Calculated properties

GGA-PBE predicts that the iron telluride FeTe2 (P6_3/mmc, hexagonal) (remark: doubtful: it includes the strain energy of another functional's geometry) has an energy relative to the Pnnm structure of 149.6 meV/atom.
PET-OMAD-S (machine-learned potential) gives BaPtP (P213) (-3% uniaxial strain along [111]) an energy relative to the unstrained cell of 6.390 meV/atom and a uniaxial stress, positive in tension of -2.918 GPa.
SevenNet-l3i5 (machine-learned potential) gives intermetallic Cu2NiPb (Fm-3m, cubic) an energy of formation of 0.27 eV per atom.
GGA-PBEsol gives intermetallic RhAl2 (P4/mmm, tetragonal) a density of 5.241 g/cm³, a mean distance to the nearest neighbour of 2.530 Å, a lattice constant a of 4.229 Å, a lattice constant c of 2.779 Å and a mean distance from the Rh site to its 10 nearest neighbours of 2.580 Å.
r2SCAN meta-GGA predicts that the nickel silicide NiSi (Pmmn, orthorhombic) has a volume of 11.3 Å³ per atom. When NiSi (Pnma) is measured, the volume is 12.09 Å³/atom (diffraction).
r2SCAN meta-GGA predicts that the zinc indium scandium oxide Zn2InSc3O8 (R-3m, rhombohedral) (remark: doubtful) has an energy of formation of -2.84 eV per atom.
GW (G0W0@PBE) predicts that O1-NiO2 ((0001)-plane biaxial strain: -0.75%) has a calculated band gap of 1.58 eV.
r2SCAN meta-GGA gives HfTiW2N4O4 (Cm, monoclinic) (in the HfZrW2N4O4 lattice) a calculated band gap of 1.34 eV.
rev-vdW-DF2 gives Ge2SbBiTe5 (P3m1, trigonal) a hole mass (harmonic mean over directions) of 0.064 m_e.
GLLB-SC gives Cs2AgBiCl6 double perovskite (Fm-3m) (-3.6% biaxial strain in the (111) plane) a calculated band gap of 3.14 eV. In the lab, unstrained Cs2AgBiCl6 (cubic double perovskite, Fm-3m) shows a band gap of 2.77 eV (powder, optical absorption).
GGA-PBE predicts that Sr2Ru2N3F3 (Fmm2, orthorhombic) has a lattice constant a of 7.683 Å, a lattice constant c of 7.267 Å and a density of 4.277 g/cm³.
MACE-MPA-0 (machine-learned potential) gives the cobalt platinum silicide CoPt3Si4 (I4mm, tetragonal) a lowest optical phonon at the zone centre (negative if imaginary) of 66.49 cm⁻¹.